Computed values

## CuCaBa4Si8B4O28 (space group Fmm2, orthorhombic)
r²SCAN results
ΔE_f: -2.99 eV atom⁻¹

## pentatungsten trisilicide (space group I4/mcm, tetragonal), (321) surface
r2SCAN+rVV10 results
electron work function: 4.52 eV

## La-Al-Sn compound La3AlSn3 (space group C2/m, monoclinic)
r²SCAN results
bulk modulus: 60 GPa

## perovskite CrInO3
r2SCAN+U+rVV10, without spin-orbit coupling, at 300 K results
DOS effective mass of electrons m_de: 0.35 m0
hole density-of-states effective mass: 3.95 m0

## Na-Ba-Au compound Na3Ba3Au2 (space group P-62m, hexagonal), neutral sodium vacancy defect
r²SCAN results
vacancy-induced change in total magnetic moment: 0.00 μ_B

## CdAl2SnAs4 (space group I-42m)
HSE06+D3 results
magnetic moment: 0.00 μ_B/atom

## L10 CoPt (space group P4/mmm)
r²SCAN results
G: 98 GPa
Young's modulus (Y): 258 GPa
experiment: CoPt (phase not stated): Young's modulus 196.13 GPa (tempered after quenching, partly ordered)

## KMgP (space group P4/nmm)
r2SCAN+rVV10 results
ΔE_f: -0.82 eV atom⁻¹

## lutetium orthoaluminate perovskite
r2SCAN+rVV10 results
atomic volume: 9.8 Å3/atom

## Ti-Mo-Cu compound Ti2MoCu (space group P4/mmm, tetragonal)
r²SCAN results
bulk modulus: 152 GPa

## ZnO (space group F-43m)
r²SCAN results
magnetic moment: 0.00 μ_B/atom
experiment: ZnO (P63mc): saturation moment per atom 0.0045 μB (298 K, defect-induced magnetism, 480 nm thick film, maximum versus thickness; bulk is diamagnetic, SQUID magnetometry)

## gold bismuth phosphide Au4BiP10 (space group R3m, rhombohedral)
r²SCAN results
magnetic moment: 0.00 μ_B/atom

## GdMg2Ru (space group Cmcm)
r²SCAN results
theoretical density: 5.92 g/cm³
energy relative to the most stable decomposition products: 35 meV atom⁻¹
E_coh per atom: 3.57 eV atom⁻¹
N(E_F): 0.58 per eV per atom

## Mn-Ni compound Mn3Ni5 (space group Cmmm, orthorhombic)
r²SCAN results
G: 95 GPa
Young's modulus (Y): 240 GPa

## calcium zinc nitride Ca2ZnN2 (space group I4/mmm, tetragonal)
r²SCAN results
ΔE_f: -0.87 eV atom⁻¹
experiment: formation enthalpy -379 kJ/mol (298 K, calorimetry)

## magnesium chloride MgCl6 (space group C2/m, monoclinic), (100) surface
r2SCAN+rVV10 results
surface energy γ: 0.23 J/m^2